Computed values

- LaMnAu₂ [P4/mmm], +2% equibiaxial strain in (001): PET-OMat-S (machine-learned potential) average volume per atom 21.9 Å³/atom
- Ruddlesden-Popper Sr2ZrO4 [I4/mmm]: PET-OMAD-S (machine-learned potential) average volume per atom 15.2 Å³/atom
- Sn₂GeSi [P4̄m2]: PBEsol average volume per atom 27.7 Å³/atom
- TiSiO₄ [C2], +1.5% equibiaxial strain in (100): rigid-ion Morse (force field) average volume per atom 18.7 Å³/atom
- CuPt-ordered In₂AsSb [R3m]: RPBE average volume per atom 34.2 Å³/atom
- Ta₃NbN₄O₄ [Cm], -1% equibiaxial strain in (100): SevenNet-l3i5 (machine-learned potential) average volume per atom 13.7 Å³/atom
- PtSTe [P3m1]: LDA average volume per atom 20.9 Å³/atom
- hcp Pd [P6₃/mmc], +2% equibiaxial strain in (101̄0): rev-vdW-DF2 average volume per atom 15.5 Å³/atom [lab value: unstrained Pd (Fm-3m): volume = 14.75 Å³/atom (diffraction)]
- GaSc4Al2N7 [I4mm], +2.25% biaxial strain in the (110) plane: PBE average volume per atom 10.9 Å³/atom
- ZrTiS₄ [P2₁]: PBE average volume per atom 19.4 Å³/atom
- TiMoS4 [P-6m2]: PBE+D3(BJ) average volume per atom 17.7 Å³/atom
- La₂GaAlO₆ [C2/m], -1% equibiaxial strain in (001): LDA average volume per atom 10.8 Å³/atom
- Li5TaO5 [C2/m], -0.75% uniaxial strain along [100]: vdW-DF-cx average volume per atom 9.9 Å³/atom
- Ba₂YNbO₆ [Fm3̄m], -0.75% equibiaxial strain in (110): PBEsol average volume per atom 14.8 Å³/atom [lab value: unstrained Ba2YNbO6 (Fm-3m): volume = 14.99 Å³/atom (diffraction)]
- AlTaO₄ [P4̄m2]: r2SCAN average volume per atom 9.8 Å³/atom [lab value: AlTaO4 (C2/m): volume = 11.73 Å³/atom (diffraction)]
- Fe₄Ni [Fmmm], -0.5% equibiaxial strain in (001): LDA average volume per atom 10.3 Å³/atom
- Mo₂Ni₃P [P6₃/mmc]: PBE average volume per atom 12.0 Å³/atom
- Ag6S2HCl [C2]: PBE average volume per atom 20.2 Å³/atom
- ZnV2P4O14 [P-1]: PBEsol+U average volume per atom 11.4 Å³/atom
- RuCo3GeSi3 [R3]: PET-OMat-S (machine-learned potential) average volume per atom 11.9 Å³/atom
- AgCu [P4/mmm], [001] axis strained uniaxially by +1.5%: MS2 average volume per atom 14.1 Å³/atom
- Sn₃SiO₈ [Cmmm], +1% equibiaxial strain in (100): PBE average volume per atom 11.5 Å³/atom
- CaCdI₄ [C2/m]: PBEsol+D3 average volume per atom 34.7 Å³/atom
- Mg₂Hg₄S₃Te₃ [P3m1]: PET-MAD-S 1.6 (machine-learned potential) average volume per atom 29.5 Å³/atom
- HfWO₅ [Pmn2₁], -1% equibiaxial strain in (010): PET-OMat-S (machine-learned potential) average volume per atom 14.4 Å³/atom
- zinc-blende TiC [F4̄3m]: LDA average volume per atom 12.5 Å³/atom [lab value: TiC (Fm-3m): volume = 10.13 Å³/atom (diffraction)]
- ZrS₂ [P2₁/c]: GFN1-xTB (tight binding) average volume per atom 21.1 Å³/atom
- GaAlNP [P3m1]: PBEsol average volume per atom 15.0 Å³/atom
- SnSiO₄ [Cmmm], +0.5% equibiaxial strain in (010): PET-MAD-S 1.6 (machine-learned potential) average volume per atom 10.0 Å³/atom
- 4H-Si: GFN1-xTB (tight binding) average volume per atom 22.0 Å³/atom [lab value: Si (Fd-3m): volume = 20.02 Å³/atom (300 K, diffraction)]
- WMoSe₂Te₂ [P3m1], at 1 gigapascals: MACE-MPA-0+D3(BJ) (machine-learned potential) average volume per atom 21.9 Å³/atom
- Mo₂SeTe₃ [P3m1]: rev-vdW-DF2 average volume per atom 24.0 Å³/atom